DFT results

PBEsol gives a sheet of Hf3S5Te (remark: doubtful) an electron affinity of 5.06 eV.
As measured, OZn (P63mc) has an electron affinity of 4.3 eV (quoted as conduction band energy). PBE0@PBE predicts that a rock-salt OZn(001) slab (slab thickness = 10.7 Å) has an electron affinity of 3.63 eV.
PBEsol predicts that a CdPbSeTe(11-20) slab in #156 (slab thickness = 9.2 Å) has an electron affinity of 3.52 eV.
When CaSe (Fm-3m) is measured, the electron affinity is 2.32 eV (temperature dependence of conductivity and thermionic emission). BLYP predicts that a rock-salt CaSe(001) slab (slab thickness = 8.9 Å) has an electron affinity of 2.20 eV.
r2SCAN+D3(BJ) predicts that a nanosheet of ordered PtS$_{0.5}$Se$_{1.5}$ in #6 (number of layers: 1) (remark: doubtful) has an electron affinity of 4.27 eV.
HSE06@PBE predicts that a Li$_2$O$_2$Pd(010) slab in #71 (slab thickness = 3.8 Å) has an electron affinity of 1.99 eV.
r2SCAN+D3(BJ) predicts that a sheet of In3GaSe4 in Cm (1 layer) (remark: doubtful) has an electron affinity of 4.17 eV.
PBE+D4 predicts that a (11-20) film of Al4PAs2Sb (about 8 Å thick (on the ordered crystal's own axes), with N for the outermost Sb) has an electron affinity of 4.01 eV.
PBE predicts that the (001) surface of CoSbS in P213 (5.8 Å film) has an electron affinity of 4.38 eV.
RPBE gives a rutile GeO$_2$(100) slab in #136 (slab thickness = 8.8 Å) an electron affinity of 5.83 eV.
LDA gives a chalcopyrite As$_2$CdGe(110) slab (slab thickness = 8.4 Å) an electron affinity of 4.61 eV.
PBEsol gives a (010) surface slab of ordered Hf$_{0.5}$Zr$_{0.5}$O$_2$ (~7 Å thick ({100} of the parent tetragonal lattice)) an electron affinity of 2.36 eV.
PBE predicts that a N$_5$Sc$_4$Y(110) slab in #87 (slab thickness = 15.3 Å) has an electron affinity of 3.57 eV.
PBEsol predicts that a GdNaSSe(11-20) slab in #160 (slab thickness = 4.1 Å) has an electron affinity of 3.45 eV.
PBE0@PBE gives an alpha-AlHO$_2$(010) slab (slab thickness = 4.3 Å) an electron affinity of 3.84 eV.
WC gives the (110) surface of chalcopyrite BeSiAs2 in I-42d (15.1 Å film) an electron affinity of 4.77 eV.
HSE06 gives the (100) surface of orthorhombic ZnSiN2 in Pna21 (7.9 Å film) an electron affinity of 3.11 eV.
PBE gives an AlGa$_2$InSb$_4$(11-20) slab in #160 (slab thickness = 8.8 Å) an electron affinity of 3.82 eV.
r2SCAN gives a Cd$_3$SeTe$_2$(010) slab in #44 (slab thickness = 13.5 Å) an electron affinity of 4.12 eV.
Measurements on In2O3 (Ia-3) find an electron affinity of 4.45 eV. LDA predicts that a corundum-type In$_2$O$_3$(0001) slab in #167 (slab thickness = 7.3 Å) has an electron affinity of 5.59 eV.
HSE06@PBE gives a Cd$_2$S$_2$SeZn(11-20) slab in #156 (slab thickness = 4.1 Å) an electron affinity of 3.57 eV.
PBE predicts that a GaInMgO$_4$(11-20) slab in #160 (slab thickness = 8.5 Å) has an electron affinity of 4.33 eV.
PBE predicts that an AlCu$_2$InO$_4$(010) slab in #12 (slab thickness = 4.6 Å) has an electron affinity of 4.25 eV.
Measurements on the (100) surface of Ga2O3 (C2/m) find an electron affinity of 4 eV (single crystal, (100) face, photoemission spectroscopy). LDA gives a monoclinic Ga$_2$O$_3$(100) slab (slab thickness = 6.0 Å) an electron affinity of 5.13 eV.